DFT results

compound, space group, case, experimental value, functional, remark, result
orthorhombic CoCs₃FeO₅, "C222₁, no. 20", -, -, r2SCAN+U, -, calculated density 4.77 g/cm3; energy relative to competing phases 45 meV per atom
hexagonal C₄W₃Zr, "P6₃/mmc, no. 194", -, -, PBE, -, formation energy -0.27 eV atom⁻¹
orthorhombic Rb₂Sb₂Sn, "Ibam, no. 72", -, -, r2SCAN+rVV10, -, formation energy -0.47 eV atom⁻¹
tetragonal GaY, "I4₁/amd, no. 141", -, -, PBE, -, calculated band gap Eg 0.00 eV
orthorhombic Pt₃Sc₂Si₂, "Pbam, no. 55", -, -, r2SCAN, -, formation energy -1.27 eV atom⁻¹
Mg2HgAs2, P3m1, -, -, r2SCAN+rVV10, -, formation energy -0.43 eV atom⁻¹
orthorhombic CoK₂O₃, "Cmcm, no. 63", -, -, r2SCAN+U, -, maximum local moment m_max 2.11 Bohr magnetons; Js 0.00 T; energy of the lowest non-ferromagnetic order relative to the ferromagnetic state -38 meV per magnetic atom
Ba2PmBiO6, C2/m, -, -, r2SCAN, 4f levels left out, calculated smallest valence-to-conduction band separation at the same k-point 2.59 eV
K14Co8O23, Cm, -, -, r2SCAN+U, -, maximum local moment m_max 2.86 Bohr magnetons; Js 0.00 T; energy of the lowest non-ferromagnetic order relative to the ferromagnetic state -285 meV per magnetic atom
manganese metatitanate-II, -, -, "ordered moment = 3.9 μB (for Mn, 2 K, neutron diffraction)", r2SCAN+U+rVV10, -, maximum local moment m_max 4.15 Bohr magnetons; Js 0.00 T; energy of the lowest non-ferromagnetic order relative to the ferromagnetic state -21 meV per magnetic atom
monoclinic CsFe₂O₁₆P₅, "Pc, no. 7", -, -, r2SCAN+U, -, maximum local moment m_max 4.05 Bohr magnetons; Js 0.00 T; energy of the lowest non-ferromagnetic order relative to the ferromagnetic state -11 meV per magnetic atom
tetragonal As₃RbZn₄, "P4/mmm, no. 123", "gap: HSE06, wavelength: 589, thickness: 500", -, r2SCAN, -, calculated EP at the smallest direct gap 0.05 eV
monoclinic BeF₃Tl, "Cm, no. 8", no spin, -, r2SCAN+rVV10, -, calculated density 5.43 g/cm3; E_coh per atom 4.66 eV atom⁻¹
triclinic Co₂O₆SrTh, "P1, no. 1", -, -, r2SCAN, -, magnetic moment 0.40 μB/atom
cubic Br₄Ga₂Mg, "Fd-3m, no. 227", -, -, PBE, -, formation energy -0.91 eV atom⁻¹
tetragonal GeTeZr, "P4/nmm, no. 129", compare: elements, volume = 21.42 Å³/atom (diffraction), RPBE, -, RPBE equilibrium volume 30.40 Å^3/atom; E_form (GGA-RPBE) -0.773 eV atom⁻¹
tetragonal Bi₂RaZn, "I4/mmm, no. 139", -, -, r2SCAN+rVV10, -, magnetic moment 0.00 μB/atom
orthorhombic BeCs₂S₂, "Ibam, no. 72", -, -, HSEsol, -, volume per atom 28.5 Å^3/atom
AlCrO3, R32, -, -, r2SCAN+rVV10, -, calculated density 4.68 g/cm3; energy relative to competing phases 23 meV per atom; E_coh per atom 6.11 eV atom⁻¹
tetragonal CaCl₄Na₂, "P4₁22, no. 91", no spin, -, r2SCAN+rVV10, -, volume per atom 26.8 Å^3/atom
KFeBr3, Pnma, -, -, r2SCAN+U+rVV10, -, calculated density 4.08 g/cm3; energy relative to competing phases -22 meV per atom
trigonal CrSe₂Zn, "P3m1, no. 156", -, -, r2SCAN, -, magnetic moment 1.00 μB/atom
tetragonal Li₂PtSb₂, "I4₁/amd, no. 141", -, -, r2SCAN+rVV10, -, calculated density 7.72 g/cm3; energy relative to competing phases 47 meV per atom; E_coh per atom 3.60 eV atom⁻¹; density of states at the Fermi energy 0.15 per eV per atom
orthorhombic nickel(II) tellurite (NiTeO₃), "Pnma, no. 62", -, -, r2SCAN+U, -, magnetic moment 0.00 μB/atom
Y3Rh8B8, C222, -, -, PBE, -, calculated density 6.88 g/cm3; energy relative to competing phases 128 meV per atom; E_coh per atom 6.25 eV atom⁻¹; density of states at the Fermi energy 0.34 per eV per atom
full-Heusler AlCrMn₂, -, -, -, BEEF-vdW, -, volume per atom 11.9 Å^3/atom
orthorhombic AsFeNY, "Cmcm, no. 63", -, -, r2SCAN, -, volume per atom 15.9 Å^3/atom
orthorhombic Br₄Li₂Mn, "Cmmm, no. 65", -, -, r2SCAN+U+rVV10, -, calculated density 3.97 g/cm3; energy relative to competing phases 0 meV per atom
monoclinic FeLiO₈V₂Zn, "Cm, no. 8", -, -, r2SCAN+U, -, calculated density 4.03 g/cm3; energy relative to competing phases 20 meV per atom
K3Ag2O4, Cmcm, -, -, r2SCAN, -, calculated band gap Eg 0.84 eV
monoclinic AsBiKNa, "P2₁/c, no. 14", -, -, r2SCAN+rVV10, -, rigidity modulus 9 GPa; elastic modulus (E) 23 GPa
ZnAlPSe, Pmn21, -, -, r2SCAN, -, calculated density 3.83 g/cm3; energy relative to competing phases 46 meV per atom; E_coh per atom 3.50 eV atom⁻¹